formula	space group	case	theory	result	lab value
Ga3Al3N4P2	P3m1	-3% uniaxial strain along [11-20]	r2SCAN	lattice constant a 3.349 Å; lattice constant c 16.82 Å; density 4.233 g/cm³; mean distance to the nearest neighbour 1.997 Å; shortest distance from Ga to its first shell of neighbours 1.973 Å; longest distance from Ga to its first shell of neighbours 2.208 Å	-
LiSc2BiO6	R3	-2.25% biaxial strain in the (0001) plane	HSE06	lattice constant a 5.234 Å; lattice constant c 14.62 Å; density 5.770 g/cm³; mean distance to the nearest neighbour 2.032 Å; shortest distance from Li to its first shell of neighbours 2.032 Å; longest distance from Li to its first shell of neighbours 2.032 Å	-
Al4N2PAs	R3m, no. 160	-	r2SCAN	lattice constant a 3.487 Å; lattice constant c 35.21 Å; density 3.250 g/cm³; mean distance to the nearest neighbour 2.037 Å; shortest distance from N to its first shell of neighbours 1.886 Å; longest distance from N to its first shell of neighbours 2.080 Å	-
SnTeSe	P-3m1, no. 164	-	rev-vdW-DF2	lattice constant a 4.056 Å; lattice constant c 23.57 Å; density 6.434 g/cm³; mean distance to the nearest neighbour 2.898 Å	-
AgF2	Cmce, no. 64	(010) plane strained biaxially by +1%	r2SCAN+D3(BJ)	lattice constant a 5.739 Å; lattice constant b 5.574 Å; lattice constant c 5.245 Å; density 5.774 g/cm³; mean distance to the nearest neighbour 2.086 Å; shortest distance from Ag to its first shell of neighbours 2.086 Å	unstrained AgF2 (Pbca): density 5.942 g/cm³ (293 K)
CrSn2	P6222	-	PBEsol	lattice constant a 5.235 Å; lattice constant c 7.423 Å; density 8.184 g/cm³; mean distance to the nearest neighbour 2.888 Å; shortest distance from Sn to its first shell of neighbours 2.888 Å; longest distance from Sn to its first shell of neighbours 3.108 Å	-
Pd3NiAu2	P4/mmm, no. 123	spin polarization neglected	PBEsol	lattice constant a 2.809 Å; lattice constant c 11.13 Å; density 14.59 g/cm³; mean distance to the nearest neighbour 2.673 Å	-
Fe	Fm-3m, no. 225	noncollinear tetrahedral spin configuration	PBEsol	lattice constant a 3.426 Å; density 9.224 g/cm³; mean distance to the nearest neighbour 2.423 Å	Fe (Fm-3m): a = 3.577 Å (nanostructure); Fe (cubic): density 7.87 g/cm³